First-principles data

| Formula | Space group | System | Functional | Remark | Result | lab value |
|---|---|---|---|---|---|---|
| orthorhombic magnesium silicon nitride | No. 33 | arsenic dopant on a nitrogen site (site 1 of 2), substitution level 1/16 | DD-r2SCANH | - | theoretical largest gap near EF 5.127 eV; theoretical energy gap between occupied and unoccupied states 5.127 eV | undoped MgSiN2 (Pna21): band gap 5.6 eV (X-ray emission and absorption) |
| MoP | Pnma | - | HSE06 hybrid DFT | - | theoretical Eg 0.0 eV | MoP (P-6m2): band gap 0 eV (a metal, no gap) |
| Ta2Mo | P-3m1 | (11-20) surface, 9.1 Å film | GGA-PBEsol | - | work function φ 4.7 eV | - |
| Ni-Au-Ag-Sn compound Ni₆AuAg₃Sn₂ | No. 156 | - | r2SCAN meta-GGA | - | volume 16 Å3/atom | - |
| Pt-Ag compound PtAg₈ | No. 139 | (0 0 1) surface, 6.0 Å thick | HISS | - | work function φ 4.3 eV | - |
| Ba-Ir-Rh-Ga compound Ba₂Ir₃RhGa₁₀ | No. 8 | - | r2SCAN meta-GGA | - | avg. distance from Ir to its 7 NNs 2.521 angstrom; avg. distance from Rh to its 7 NNs 2.514 angstrom | - |
| NbO | Pm-3m | Rh substituting for Nb, 16.7% Rh | PBEsol+DMFT | - | largest lasting magnetic moment of any d shell in the paramagnetic regime 0.084 μ_B; maximum short-time (τ = 0) d-shell moment 1.554 μ_B | - |
| Au-Ag-In compound AuAg₂In | No. 119 | (1 0 0) surface, 8.3 Å thick | r2SCAN meta-GGA | doubtful | DOS near EF (about ±0.2 eV) 0.300 states/eV per atom | - |
| rubidium beryllium chloride (RbBeCl₃) | No. 12 | barium dopant on a rubidium site, substitution level 1/6 | GGA-PBEsol | doubtful: the moment doesn't fit the electron count, so bands are partly filled on this k-mesh | theoretical largest gap near EF 5.330 eV; theoretical energy gap between occupied and unoccupied states 0.000 eV | - |
| Sr3CaAu6Ag2 | F222 | - | GGA-PBEsol | - | E_f -0.6 eV/atom | - |
| wolframite-type magnesium molybdate | - | palladium dopant on a magnesium site, substitution level 1/4 | BLYP | - | cell spin magnetic moment 1.999 μ_B; maximum atom-resolved spin moment 1.157 μ_B | - |
| sodium chromium selenide (NaCrSe₂) | No. 164 | nickel dopant on a chromium site, substitution level 1/9 | GGA-PBEsol | - | substitutional energy 1.4 eV | - |